{"compound": "Ba3Mg2ZnCu6", "space_group": "C2/m", "method": "PET-OMAD-S (machine-learned potential)", "shear modulus (VRH average) [GPa]": 14.42, "Hill-averaged Young's modulus [GPa]": 38.41, "highest Gamma-point phonon wavenumber of the calculated cell [1/cm]": 288.5, "ΔH_mix relative to BaMgCu2 (R-3m) and BaZnCu2 (R-3m) [meV per atom]": 4.075, "Poisson's ratio from the Hill-averaged bulk and shear moduli": 0.332, "aggregate compressional wave velocity V_P [km s⁻¹]": 3.265}
{"compound": "AgLi2AsS4", "space_group": "I-42m, #121", "method": "PET-MAD-S 1.6 (machine-learned potential)", "shear modulus (VRH average) [GPa]": 14.54, "Hill-averaged Young's modulus [GPa]": 38.83, "C11 [GPa]": 54.78, "C12 [GPa]": 38.83, "C13 [GPa]": 32.10, "C33 [GPa]": 44.21}
{"compound": "Al2YS3", "space_group": "P-3m1, #164", "method": "PET-OMat-S (machine-learned potential)", "shear modulus (VRH average) [GPa]": 41.96, "Hill-averaged Young's modulus [GPa]": 103.9, "C11 [GPa]": 109.4, "C12 [GPa]": 23.73, "C13 [GPa]": 54.60, "C33 [GPa]": 121.8}
{"compound": "Tl2SrP2", "space_group": "P6_3/mmc, #194", "method": "DFT (PBEsol)", "shear modulus (VRH average) [GPa]": 28.91, "Hill-averaged Young's modulus [GPa]": 72.15, "C11 [GPa]": 89.76, "C12 [GPa]": 25.54, "C13 [GPa]": 27.98, "C33 [GPa]": 86.26}
{"compound": "NiAlRu2", "space_group": "Pmm2, #25", "method": "MACE-MPA-0 (machine-learned potential)", "shear modulus (VRH average) [GPa]": 80.73, "Hill-averaged Young's modulus [GPa]": 212.1, "Poisson's ratio from the Hill-averaged bulk and shear moduli": 0.314, "aggregate compressional wave velocity V_P [km s⁻¹]": 5.749, "transverse sound velocity v_t of the polycrystalline aggregate [km s⁻¹]": 2.996, "elastic-constant Debye temperature T_D [K]": 421.4}
{"compound": "Cd2HgZnTe4", "space_group": "R3m", "method": "PET-MAD-S 1.6 (machine-learned potential)", "shear modulus (VRH average) [GPa]": 13.91, "Hill-averaged Young's modulus [GPa]": 37.40, "C11 [GPa]": 61.82, "C12 [GPa]": 29.64, "C13 [GPa]": 26.60, "C33 [GPa]": 71.83}
{"compound": "Ga4In3NAs6", "space_group": "Cm, #8", "method": "DFT (PBEsol)", "shear modulus (VRH average) [GPa]": 36.34, "Hill-averaged Young's modulus [GPa]": 92.65, "Poisson's ratio from the Hill-averaged bulk and shear moduli": 0.275, "Vickers hardness (empirical model) [GPa]": 5.487, "aggregate compressional wave velocity V_P [km s⁻¹]": 4.553, "transverse sound velocity v_t of the polycrystalline aggregate [km s⁻¹]": 2.537}
{"compound": "Ta3TiMo2", "space_group": "P4/mmm", "method": "EAM (force field)", "shear modulus (VRH average) [GPa]": 72.85, "Hill-averaged Young's modulus [GPa]": 193.5, "C11 [GPa]": 259.8, "C12 [GPa]": 154.8, "C13 [GPa]": 154.7, "C33 [GPa]": 242.1}
{"compound": "gallium antimonate (GaSbO4)", "space_group": "P2_1/c, #14", "method": "MACE-MPA-0 (machine-learned potential)", "shear modulus (VRH average) [GPa]": 93.84, "Hill-averaged Young's modulus [GPa]": 239.0, "Poisson's ratio from the Hill-averaged bulk and shear moduli": 0.274, "aggregate compressional wave velocity V_P [km s⁻¹]": 6.914, "transverse sound velocity v_t of the polycrystalline aggregate [km s⁻¹]": 3.860, "elastic-constant Debye temperature T_D [K]": 571.4}
{"compound": "AuMgBa", "space_group": "P-6m2, #187", "method": "PET-OMAD-S (machine-learned potential)", "shear modulus (VRH average) [GPa]": 8.56, "Hill-averaged Young's modulus [GPa]": 23.56, "C11 [GPa]": 50.50, "C12 [GPa]": 40.06, "C13 [GPa]": 21.14, "C33 [GPa]": 34.90}
{"compound": "Sc2RuIr", "space_group": "P4/mmm", "method": "PET-OMAD-S (machine-learned potential)", "shear modulus (VRH average) [GPa]": 71.97, "Hill-averaged Young's modulus [GPa]": 186.7, "highest Gamma-point phonon wavenumber of the calculated cell [1/cm]": 288.6, "ΔH_mix relative to ScIr (Pm-3m) and ScRu (Pm-3m) [meV per atom]": -39.55, "Poisson's ratio from the Hill-averaged bulk and shear moduli": 0.297, "aggregate compressional wave velocity V_P [km s⁻¹]": 5.005}
{"compound": "Ru2CaGeP", "space_group": "I4mm, #107", "method": "PET-OMat-S (machine-learned potential)", "shear modulus (VRH average) [GPa]": 68.35, "Hill-averaged Young's modulus [GPa]": 170.3, "C11 [GPa]": 235.1, "C12 [GPa]": 78.59, "C13 [GPa]": 65.33, "C33 [GPa]": 146.3}
{"compound": "La2PtZnSi2", "space_group": "P-6m2", "method": "PET-OMAD-S (machine-learned potential)", "shear modulus (VRH average) [GPa]": 40.63, "Hill-averaged Young's modulus [GPa]": 104.8, "C11 [GPa]": 159.2, "C12 [GPa]": 48.34, "C13 [GPa]": 63.29, "C33 [GPa]": 94.33}
{"compound": "gray arsenic", "space_group": "R-3m, #166", "method": "DFT (PBEsol)", "shear modulus (VRH average) [GPa]": 38.79, "Hill-averaged Young's modulus [GPa]": 94.70, "C11 [GPa]": 145.5, "C12 [GPa]": 47.28, "C13 [GPa]": 31.22, "C33 [GPa]": 57.56, "experiment": "Young's modulus 39.8 GPa, C11 130 GPa (trigonal, single crystal, 298 K), C12 30.3 GPa (single crystal, ultrasonic pulse echo), C13 62.3 GPa (295 K, quoted from Pace et al.), C33 59.1 GPa (α-As)"}
{"compound": "InSc2YN4", "space_group": "I-4m2, #119", "method": "MACE-MPA-0 (machine-learned potential)", "shear modulus (VRH average) [GPa]": 123.7, "Hill-averaged Young's modulus [GPa]": 302.5, "C11 [GPa]": 342.8, "C12 [GPa]": 100.5, "C13 [GPa]": 111.9, "C33 [GPa]": 305.5}
{"compound": "Mo6GaGe", "space_group": "Pm-3", "method": "PET-OMAD-S (machine-learned potential)", "shear modulus (VRH average) [GPa]": 122.9, "Hill-averaged Young's modulus [GPa]": 313.4, "highest Gamma-point phonon wavenumber of the calculated cell [1/cm]": 267.4, "ΔH_mix relative to Mo3Ge (Pm-3n) and Mo3Ga (Pm-3n) [meV per atom]": -6.198, "Poisson's ratio from the Hill-averaged bulk and shear moduli": 0.275, "aggregate compressional wave velocity V_P [km s⁻¹]": 6.266}
{"compound": "YGe2NbO8", "space_group": "I-4, #82", "method": "PET-MAD-S 1.6+D3(BJ) (machine-learned potential)", "shear modulus (VRH average) [GPa]": 85.20, "Hill-averaged Young's modulus [GPa]": 224.7, "C11 [GPa]": 382.6, "C12 [GPa]": 169.8, "C13 [GPa]": 128.4, "C33 [GPa]": 277.2}
{"compound": "Ni3CoRh2Ti2", "space_group": "Fmmm, #69", "method": "MACE-MPA-0 (machine-learned potential)", "shear modulus (VRH average) [GPa]": 108.6, "Hill-averaged Young's modulus [GPa]": 276.4, "highest Gamma-point phonon wavenumber of the calculated cell [1/cm]": 263.5, "ΔH_mix relative to TiRhCo2 (P4/mmm) and TiRhNi2 (P4/mmm) [meV per atom]": 0.469, "Poisson's ratio from the Hill-averaged bulk and shear moduli": 0.272, "aggregate compressional wave velocity V_P [km s⁻¹]": 6.310}
{"compound": "In3GaS2Se4", "space_group": "P1", "method": "SevenNet-0+D3(BJ) (machine-learned potential)", "shear modulus (VRH average) [GPa]": 12.22, "Hill-averaged Young's modulus [GPa]": 32.35, "highest Gamma-point phonon wavenumber of the calculated cell [1/cm]": 349.5, "ΔH_mix relative to Ga2SSe2 (Imm2) and In2SSe2 (Imm2) [meV per atom]": 3.644, "Poisson's ratio from the Hill-averaged bulk and shear moduli": 0.324, "aggregate compressional wave velocity V_P [km s⁻¹]": 3.061}
{"compound": "AlGa2In2N5", "space_group": "R3m, #160", "method": "PET-OMat-S (machine-learned potential)", "shear modulus (VRH average) [GPa]": 80.76, "Hill-averaged Young's modulus [GPa]": 204.4, "C11 [GPa]": 264.8, "C12 [GPa]": 84.99, "C13 [GPa]": 71.98, "C33 [GPa]": 324.9}
{"compound": "Cu2Cd2Ca3As4", "space_group": "P-3m1, #164", "method": "DFT (PBEsol)", "shear modulus (VRH average) [GPa]": 39.94, "Hill-averaged Young's modulus [GPa]": 99.00, "C11 [GPa]": 140.7, "C12 [GPa]": 46.10, "C13 [GPa]": 33.25}
{"compound": "YCd2PO6", "space_group": "R-3, #148", "method": "MACE-MPA-0 (machine-learned potential)", "shear modulus (VRH average) [GPa]": 62.44, "Hill-averaged Young's modulus [GPa]": 165.2, "Poisson's ratio from the Hill-averaged bulk and shear moduli": 0.323, "aggregate compressional wave velocity V_P [km s⁻¹]": 6.173, "transverse sound velocity v_t of the polycrystalline aggregate [km s⁻¹]": 3.155, "elastic-constant Debye temperature T_D [K]": 464.0}
{"compound": "Li8SF6", "space_group": "R-3, #148", "method": "PET-MAD-S 1.6 (machine-learned potential)", "shear modulus (VRH average) [GPa]": 22.82, "Hill-averaged Young's modulus [GPa]": 59.22, "C11 [GPa]": 96.84, "C12 [GPa]": 41.49, "C13 [GPa]": 25.86, "C33 [GPa]": 69.14}
{"compound": "Cd2Zn2Se3Te", "space_group": "Pm, #6", "method": "PET-OMat-S (machine-learned potential)", "shear modulus (VRH average) [GPa]": 17.81, "Hill-averaged Young's modulus [GPa]": 47.13, "Poisson's ratio from the Hill-averaged bulk and shear moduli": 0.323, "aggregate compressional wave velocity V_P [km s⁻¹]": 3.586, "transverse sound velocity v_t of the polycrystalline aggregate [km s⁻¹]": 1.834, "elastic-constant Debye temperature T_D [K]": 200.9}
{"compound": "MgLiRbS2", "space_group": "I-4m2, #119", "method": "PET-OMAD-S (machine-learned potential)", "shear modulus (VRH average) [GPa]": 16.38, "Hill-averaged Young's modulus [GPa]": 40.76, "C11 [GPa]": 68.27, "C12 [GPa]": 9.10, "C13 [GPa]": 12.57, "C33 [GPa]": 39.77}
{"compound": "B3GaN4", "space_group": "P3m1", "method": "SevenNet-0 (machine-learned potential)", "shear modulus (VRH average) [GPa]": 151.2, "Hill-averaged Young's modulus [GPa]": 390.5, "C11 [GPa]": 532.8, "C12 [GPa]": 166.6, "C13 [GPa]": 213.9, "C33 [GPa]": 557.3}
{"compound": "GaNbO4", "space_group": "F-43m", "method": "MACE-MPA-0 (machine-learned potential)", "shear modulus (VRH average) [GPa]": 16.20, "Hill-averaged Young's modulus [GPa]": 45.44, "C11 [GPa]": 90.50, "C12 [GPa]": 71.01, "C44 [GPa]": 22.79, "Poisson's ratio from the Hill-averaged bulk and shear moduli": 0.402}
{"compound": "In2GaSb3", "space_group": "Cmc21", "method": "DFT (PBEsol)", "shear modulus (VRH average) [GPa]": 22.58, "Hill-averaged Young's modulus [GPa]": 58.02, "Poisson's ratio from the Hill-averaged bulk and shear moduli": 0.285, "Vickers hardness (empirical model) [GPa]": 3.409, "aggregate compressional wave velocity V_P [km s⁻¹]": 3.642, "transverse sound velocity v_t of the polycrystalline aggregate [km s⁻¹]": 1.998}
{"compound": "CaRhAg", "space_group": "Imma", "method": "MACE-MPA-0 (machine-learned potential)", "shear modulus (VRH average) [GPa]": 31.72, "Hill-averaged Young's modulus [GPa]": 83.77, "Poisson's ratio from the Hill-averaged bulk and shear moduli": 0.321, "aggregate compressional wave velocity V_P [km s⁻¹]": 4.167, "transverse sound velocity v_t of the polycrystalline aggregate [km s⁻¹]": 2.141, "elastic-constant Debye temperature T_D [K]": 262.7}
{"compound": "Ni2Si3", "space_group": "P6_3/mmc, #194", "method": "PET-OMat-S (machine-learned potential)", "shear modulus (VRH average) [GPa]": 57.81, "Hill-averaged Young's modulus [GPa]": 153.9, "C11 [GPa]": 217.1, "C12 [GPa]": 157.7, "C13 [GPa]": 79.16, "C33 [GPa]": 304.5}
{"compound": "AgPdMg4", "space_group": "P4/mmm, #123", "method": "MACE-MPA-0 (machine-learned potential)", "remark": "doubtful: it relaxed to a cell whose proportions differ from the given one's by over 8%", "shear modulus (VRH average) [GPa]": 22.39, "Hill-averaged Young's modulus [GPa]": 58.78, "C11 [GPa]": 67.64, "C12 [GPa]": 52.75, "C13 [GPa]": 46.59, "C33 [GPa]": 53.45}
{"compound": "Sn2GeS2Se4", "space_group": "P3m1, #156", "method": "optB88-vdW", "shear modulus (VRH average) [GPa]": 16.67, "Hill-averaged Young's modulus [GPa]": 42.98, "C11 [GPa]": 97.48, "C12 [GPa]": 33.64, "C13 [GPa]": 18.73, "C33 [GPa]": 29.01}